Computed values

| Compound | Space group | Case | Method | Remark | Result | expt. |
|---|---|---|---|---|---|---|
| ZnSe (zinc selenide) | - | at 2 GPa | r2SCAN+D3(BJ) | - | average volume per atom 22 Å^3/atom | ZnSe (F-43m) at ambient pressure: volume 22.55 Å³/atom (diffraction) |
| MgHg2Zn3S6 | P3m1 | - | r²SCAN | - | average volume per atom 22 Å^3/atom | - |
| LiAg3I4 (lithium silver iodide) | I-42m | - | HSE | - | calculated bandgap 3.1 eV | - |
| Cd2HgBeS4 (cadmium mercury beryllium sulfide) | R3m | - | TM | doubtful: it includes the strain energy of another functional's geometry | enthalpy of formation -0.5 eV per atom | - |
| Ag1 Cu1 Ge1 Pb1 S3 Se1 | P1 | - | GGA-PBEsol | - | harmonic average of the effective mass of holes over crystal directions 1.024 m_e; Hill-averaged shear modulus GH 16.02 GPa; VRH-averaged elastic modulus E 41.66 GPa; VRH Poisson's ratio 0.300; vL (polycrystal) 3.081 km s⁻¹ | - |
| SrSnC (strontium tin carbide) | P4/nmm | - | TM | - | average volume per atom 23 Å^3/atom | - |
| ordered Ba0.5Sr1.5MgAs2 | Cm | - | r²SCAN | - | static relative permittivity 15 | - |
| LuRu2RhB2 (lutetium ruthenium rhodium boride) | Cmmm | - | HSE | - | mean density of states in a window of roughly ±0.2 eV centred on EF 0.292 states/eV per atom | - |
| TaRh intermetallic | P4/mmm | - | GGA-PBEsol | - | bulk resistivity × MFP, directional mean 6.157 10⁻¹⁶ Ω m²; basal-plane ρλ 6.216 10⁻¹⁶ Ω m²; bulk resistivity × MFP, c direction 6.043 10⁻¹⁶ Ω m²; VRH Poisson's ratio 0.338; vL (polycrystal) 5.030 km s⁻¹; aggregate shear-wave velocity VS 2.491 km s⁻¹ | - |
| CaCo2Si2 | I4/mmm | - | r²SCAN | - | average volume per atom 15 Å^3/atom | - |
| antifluorite Li2O | - | [001] axis strained uniaxially by +4.5% | PBEsol+D3(BJ) | - | energy difference ΔE with respect to the unstrained lattice 10.20 meV/atom; uniaxial normal stress (compression negative) 9.172 GPa | - |
| As1 B2 Nb1 Ta2 | Amm2 | - | PET-OMAD-S (machine-learned potential) | - | minimum optical phonon frequency ω_min at the Γ point (imaginary modes negative) 65.67 1/cm | - |
| BaTiP2S8 | P-3 | - | r²SCAN | - | enthalpy of formation -1.0 eV per atom | - |
| TiPtS4 (titanium platinum sulfide) | P-3m1 | - | r2SCAN+D3(BJ) | - | average volume per atom 19 Å^3/atom | - |
| BaNi2Cd intermetallic | R-3m | - | r²SCAN | - | average volume per atom 23 Å^3/atom | - |
| BaPdO3 (barium palladium oxide) | R-3 | - | GGA-PBEsol | - | average volume per atom 15 Å^3/atom | - |